DFT results

1. Li2MnN2 [P-3m1], -0.75% uniaxial strain along [1-100]: DFT (PBEsol) mean atomic volume 8 Å3/atom
2. GaAlN$_{2}$ [P3m1]: PET-OMAD-S+D3(BJ) (machine-learned potential) mean atomic volume 11 Å3/atom
3. Al$_{3}$PSb$_{2}$ [P3m1]: PET-OMat-S (machine-learned potential) mean atomic volume 27 Å3/atom
4. HfZr$_{2}$NbO$_{8}$ [P$\bar{4}$m2], P = 12 GPa: DFT (PBEsol) mean atomic volume 10 Å3/atom
5. FePt$_{2}$Ni$_{5}$ [P4/mmm], +1.5% biaxial strain parallel to (001): EAM (force field) mean atomic volume 12 Å3/atom
6. TaVCN [Pmm2]: DFT (PBE) mean atomic volume 10 Å3/atom
7. GaB2N2P [P3m1], at 8 GPa: DFT (PBEsol) mean atomic volume 9 Å3/atom
8. SrBaF$_{4}$ [P4/mmm]: PET-MAD-S 1.6 (machine-learned potential) mean atomic volume 18 Å3/atom
9. monoclinic OsWP4 [Cm, No. 8]: DFT (PBE) mean atomic volume 15 Å3/atom
10. NbWMoSi$_{6}$ [Fmm2], +0.8% biaxial strain parallel to (001): DFT (PBEsol) mean atomic volume 14 Å3/atom
11. NaTlMnO4 [Cmcm]: PBE+U mean atomic volume 14 Å3/atom
12. Be$_{2}$HgZn$_{3}$S$_{6}$ [P3m1]: DFT (PBEsol) mean atomic volume 18 Å3/atom
13. thallium lead iodide (TlPbI$_{3}$) [Pm$\bar{3}$m], P = 6 GPa: MS2 mean atomic volume 39 Å3/atom; vs expt.: TlPbI3 (Cmcm) at ambient pressure: volume 40.81 Å³/atom (diffraction)
14. gamma-Ca2SiO4 [Pnma], -4.5% biaxial strain in the (001) plane: r2SCAN meta-GGA mean atomic volume 13 Å3/atom; vs expt.: unstrained Ca2SiO4 (Pnma): volume 13.72 Å³/atom (diffraction)
15. TiTaAl4 [Amm2], -1% biaxial strain in the (010) plane: PET-OMAD-S (machine-learned potential) mean atomic volume 15 Å3/atom
16. SnPbSi6 [R3m]: RPBE mean atomic volume 25 Å3/atom
17. dimolybdenum nitride (Mo$_{2}$N) [R$\bar{3}$m], -1.5% biaxial strain parallel to (0001): PET-OMat-S (machine-learned potential) mean atomic volume 12 Å3/atom; vs expt.: unstrained Mo2N (I41/amd): volume 11.76 Å³/atom (diffraction)
18. TiIrCoNi [Pmmm]: DFT-LDA mean atomic volume 12 Å3/atom
19. infinite-layer CaCuO$_{2}$: WC mean atomic volume 12 Å3/atom
20. LiBiGe2O6 [P4/mmm], at 12 GPa: DFT (PBE) mean atomic volume 10 Å3/atom
21. Al3BN4 [Pm], at 4 GPa: PET-OMat-S+D3(BJ) (machine-learned potential) mean atomic volume 9 Å3/atom
22. CdMnO2 [R-3m], at 5 GPa: DFT (PBE) mean atomic volume 12 Å3/atom
23. Co$_{2}$NiSi$_{6}$ [I4/mmm], -0.8% biaxial strain parallel to (110): vdW-DF2 mean atomic volume 14 Å3/atom
24. Co$_{2}$GeSi [P2$_{1}$], uniaxial [001] strain of -1%: DFT (PBE) mean atomic volume 12 Å3/atom